First-principles data

Cs2 La2 S3 in P6̄m2 by r2SCAN+rVV10 (remark: the magnetic order is undecided) -> maximum local moment m_max 0.17 μ_B, μ_0M 0.03 T, modulus of the electron spin polarization P(E_F) 21 %
Er1 Ga2 Pt3 in P6₃/mmc by r²SCAN -> average volume per atom 16.8 Å³ per atom
Ir3 Ni1 Zn4 in Im3̄m by revTPSS -> magnetic moment per atom 0.00 μ_B/atom
Hf12HgTl2Pb4B6Bi3 in Pmm2 by r2SCAN+rVV10 -> average volume per atom 20.6 Å³ per atom
Re1 Ti1 in Pm3̄m by PBEsol -> average volume per atom 14.7 Å³ per atom; vs lab value: volume = 15.16 Å³/atom (diffraction)
Be7 Hg1 Po4 Te4 in C2 by r²SCAN -> average volume per atom 25.3 Å³ per atom
Ba1 Cs2 Hf6 N18 Sc9 in P3̄1m by r²SCAN -> formation energy from the elements -1.84 eV atom⁻¹
Li2CdSnS4 in Pmn21 by r²SCAN -> volumetric mass density 3.39 g/cm^3, formation energy with respect to competing phases -11 meV per atom, cohesive energy 3.43 eV atom⁻¹
Yb2ScTaO6 in R3 by r²SCAN -> shear elastic modulus 74 GPa, elastic modulus (E) 193 GPa
As2 Co3 Ge1 in Pnma by r²SCAN -> shear elastic modulus 102 GPa, elastic modulus (E) 256 GPa
TeF6 in R-3, (10-10) surface by r2SCAN+rVV10 -> E_surf 0.13 J/m^2
Cr1 N1 Nb1 in P4/nmm by PBEsol -> formation energy from the elements -0.89 eV atom⁻¹
Hf2 O6 Ti1 (001) in P2₁2₁2₁ by r²SCAN -> IP 7.05 eV
YPd5Hg2 in I4/mmm, (116) surface by r²SCAN -> E_surf 1.12 J/m^2
Ca1 Mg1 Mn1 O4 in Pmc2₁ by r2SCAN+U -> volumetric mass density 4.26 g/cm^3, formation energy with respect to competing phases 31 meV per atom
As2 Ba1 Pt1 (001) in Cmcm by r²SCAN -> E_vac − E_F 3.43 eV